First-principles data

* MnTe (Cmcm), +1.2% uniaxial strain along [010]: PBEsol a-axis lattice constant 3.872 Å, cell parameter along the b axis 7.480 Å, lattice constant c 5.722 Å, crystal density 7.317 g cm⁻³, mean nearest-neighbour (NN) spacing 2.728 Å, minimum first-shell distance around Te 2.728 Å [experimental value: unstrained MnTe (hexagonal, P63/mmc): density 6 g/cm³ (298 K)]
* MnFeNi6 (P4/mmm): PBEsol a-axis lattice constant 3.500 Å, lattice constant c 7.007 Å, crystal density 8.955 g cm⁻³, mean nearest-neighbour (NN) spacing 2.461 Å, minimum first-shell distance around Mn 2.475 Å, distance from manganese to the furthest atom in its first coordination sphere 2.496 Å
* In5P4As (Imm2): PBE a-axis lattice constant 4.248 Å, cell parameter along the b axis 21.23 Å, lattice constant c 5.999 Å, crystal density 4.745 g cm⁻³, mean nearest-neighbour (NN) spacing 2.588 Å
* Ni6Ge2P (P-62m), +1% (0001) biaxial strain: PBEsol a-axis lattice constant 6.161 Å, lattice constant c 3.120 Å, crystal density 8.557 g cm⁻³, mean nearest-neighbour (NN) spacing 2.288 Å, minimum first-shell distance around P 2.210 Å, distance from phosphorus to the furthest atom in its first coordination sphere 2.360 Å
* TaNbS5 (Amm2), at 3 GPa: PBE a-axis lattice constant 4.727 Å, cell parameter along the b axis 4.861 Å, lattice constant c 14.48 Å, crystal density 4.333 g cm⁻³, mean nearest-neighbour (NN) spacing 2.369 Å, minimum first-shell distance around S 2.327 Å
* TiSiS2 (Pmm2), +1.5% [100] uniaxial strain: PBE+D3(BJ) a-axis lattice constant 3.310 Å, cell parameter along the b axis 3.306 Å, lattice constant c 6.042 Å, crystal density 3.518 g cm⁻³, mean nearest-neighbour (NN) spacing 2.449 Å, minimum first-shell distance around Ti 2.500 Å
* Al4O5 (Cmcm), at 7.5 GPa: PBEsol a-axis lattice constant 2.965 Å, cell parameter along the b axis 9.931 Å, lattice constant c 11.94 Å, crystal density 3.550 g cm⁻³, mean nearest-neighbour (NN) spacing 1.807 Å, minimum first-shell distance around Al 1.747 Å
* MgRuSn4 (I4/mcm): PBE a-axis lattice constant 6.850 Å, lattice constant c 11.39 Å, crystal density 7.461 g cm⁻³, mean nearest-neighbour (NN) spacing 2.866 Å [experimental value: a = 6.747, c = 11.181 Å (diffraction)]